Calculated properties

[SevenNet-l3i5 (machine-learned potential)] Hf2Zr3O10 in C2/m, #12: bulk modulus = 238 GPa
[DFT-PBEsol] Ga8SnGeO16 in P-1, #2, (010) biaxial strain, ε_∥ = -3%, ε_⊥ = 0: mean electron effective mass = 0.29 electron masses
[DFT-PBEsol] ScAlN2 in P-3m1, #164, under biaxial strain of +0.75% in the (0001) plane: strain normal to the (0001) plane = -0.254 %
[rev-vdW-DF2] MoSSe in P-3m1, #164, in the unit cell of HfSSe (remark: doubtful): density of states within about 0.2 eV of the Fermi level = 0.656 states/eV per atom
[PBE+D3(BJ)] Cd2Sb2Te5 in P-3m1, #164, +0.75% axial strain in the [11-20] direction: volume = 29 Å³ per atom
[DFT-PBEsol] ScZnInO4 in R3m, #160, (0001) biaxial strain, ε_∥ = +3%, ε_⊥ = 0 (remark: without LO-TO splitting): highest zone-center phonon frequency = 567 cm⁻¹
[DFT-PBEsol] In3GaSb2P2 in Cmm2, #35, at a pressure of 3 GPa: volume = 27 Å³ per atom
[DFT-PBE] Hf2ZrTiO8 in C222, #21, (001) biaxial strain, ε_∥ = +1.5%, ε_⊥ = 0: calculated smallest direct gap = 2.979 eV
[vdW-DF2] RuCuAl in F-43m, #216 (remark: without LO-TO splitting): highest zone-center phonon frequency = 250 cm⁻¹
[DFT-PBEsol] Pt2Ni2SiGe3 in Pm, -2% biaxial strain in the (001) plane: longest distance from Ni to its first shell of neighbours = 2.844 Å, strain normal to the (001) plane = 2.465 %
[DFT-PBE] TaWMo2Si8 in I-4m2, #119, under biaxial strain of +1% in the (001) plane: volume = 14 Å³ per atom
[r²SCAN+rVV10] Zn2Ge3Pb3O8 in P4mm, #99: calculated smallest direct gap = 0.735 eV
[DFT (LDA)] Li4BaMgSi2 in Pmm2, #25, (100) biaxial strain, ε_∥ = -3.6%, ε_⊥ = 0: energy relative to the unstrained cell = 14.14 meV/atom, mean in-plane stress, positive in tension = -3.465 GPa
[DFT-PBE] Sc2CoFeO6 in R3, #146: net magnetic moment = 0.1 μB per atom
[PET-OMat-S (machine-learned potential)] Cs2PtC2 in P-3m1, #164, under biaxial strain of -0.75% in the (10-10) plane: volume = 30 Å³ per atom [experimental value: unstrained Cs2PtC2 (P-3m1): volume 28.71 Å³/atom (diffraction)]
[DFT-PBEsol] Ta2NbN3 in Pmm2, #25, +2% axial strain in the [010] direction: lattice constant a = 2.884 Å, lattice constant b = 9.162 Å, lattice constant c = 5.149 Å, density = 12.13 g/cm³, mean distance to the nearest neighbour = 2.076 Å, shortest distance from Ta to its first shell of neighbours = 2.023 Å
[DFT-PBEsol] Ta3C2Si in P63/mmc, #194: density = 13.04 g/cm³, mean distance to the nearest neighbour = 2.267 Å, lattice constant a = 3.127 Å, lattice constant c = 17.89 Å, mean distance from the Ta site to its first shell of neighbours = 2.200 Å
[DFT-PBE] LiFeAs in P4/nmm, on the lattice of MnFeAs: mean distance to the nearest neighbour = 2.391 Å, mean distance from the Li site to its 9 nearest neighbours = 2.672 Å
[MACE-MPA-0 (machine-learned potential)] CoPt3Si4 in I4mm, #107 (remark: without LO-TO splitting): highest zone-center phonon frequency = 365 cm⁻¹
[r²SCAN+rVV10] NiFe in R-3m, #166: net magnetic moment = 1.8 μB per atom [experimental value: Fe0.5Ni0.5 (alloy, Fm-3m): saturation moment per atom 1.69 μB (experimental value quoted from Swartzendruber et al.)]
[DFT-r2SCAN] Hf2NbMoN4 in P3m1 (remark: doubtful: it includes the strain energy of another functional's geometry): formation energy = -1.1 eV per atom
[DFT-PBE] KInSn in F-43m: shear modulus (Hill average) = 10.68 GPa, Young's modulus (Hill average) = 27.24 GPa, elastic constant C11 = 41.69 GPa, elastic constant C12 = 9.53 GPa, elastic constant C44 = 8.07 GPa, Poisson's ratio (Hill average) = 0.276
[SevenNet-l3i5 (machine-learned potential)] copper gallium oxide (CuGaO2) in P3m1, #156: bulk modulus = 114 GPa [experimental value: CuGaO2 (delafossite, R-3m): bulk modulus 202 GPa (powder)]
[DFT-PBEsol] LaLuAl2O6 in Fm-3m: lowest optical phonon at the zone centre (negative if imaginary) = -266.1 cm⁻¹